Calculated properties

When GaB₃N₂P₂ in Cm (-2% biaxial strain in the (001) plane) is calculated with PBE+D3(BJ), the calculated bandgap energy is 0.00 eV.

When an isolated sheet of VSSe (+1% biaxial strain in its plane) is calculated with PBE, the magnetic moment is 0.20 μB/atom.

We ran PBEsol on Sc4In3YN8 in Pm (+0.8% biaxial strain in the (001) plane) and found that its calculated bandgap energy is 0.96 eV.

We ran PET-OMAD-S (machine-learned potential) on Cs₂SnPbI₆ in P4/m and found that its ΔEf is -1.12 eV atom⁻¹.

We ran EAM (force field) on ordered W₀.₇₅Mo₀.₂₅ in R3̄m (+1% biaxial strain in the (0001) plane) and found that its atomic volume is 16.1 Å^3/atom.

We ran PET-OMat-S (machine-learned potential) on Co2WMoO8 in P2 and found that its lowest q = 0 optical phonon frequency ν_opt (minus sign if imaginary) is 109.9 cm-1.

We ran LDA (VWN) on EuGa4 in I4/mmm (+4.5% biaxial strain in the (001) plane) and found that its largest atomic spin magnetic moment is 6.746 μ_B.

We ran r2SCAN+rVV10 on Sn2SbVO6 in Amm2 and found that its calculated direct band gap is 1.352 eV.

We ran r2SCAN+D3(BJ) on zinc-blende InAs (remark: without LO-TO splitting) and found that its ω_max(Γ) is 214 cm-1. In experiments on it, the highest zone-centre phonon is 217 cm⁻¹ (at room temperature, by Raman scattering).

When open-framework Si (Si24) is calculated with r2SCAN, the lowest q = 0 optical phonon frequency ν_opt (minus sign if imaginary) is 58.83 cm-1.

We ran PET-OMAD-S (machine-learned potential) on ordered Mg₀.₅Zn₀.₅O in R3̄m and found that its total energy with respect to the C2/m structure is 5.14 meV atom⁻¹.

We ran PET-OMAD-S+D3(BJ) (machine-learned potential) on ordered CdS₀.₈Te₀.₂ in R3m and found that its atomic volume is 25.6 Å^3/atom.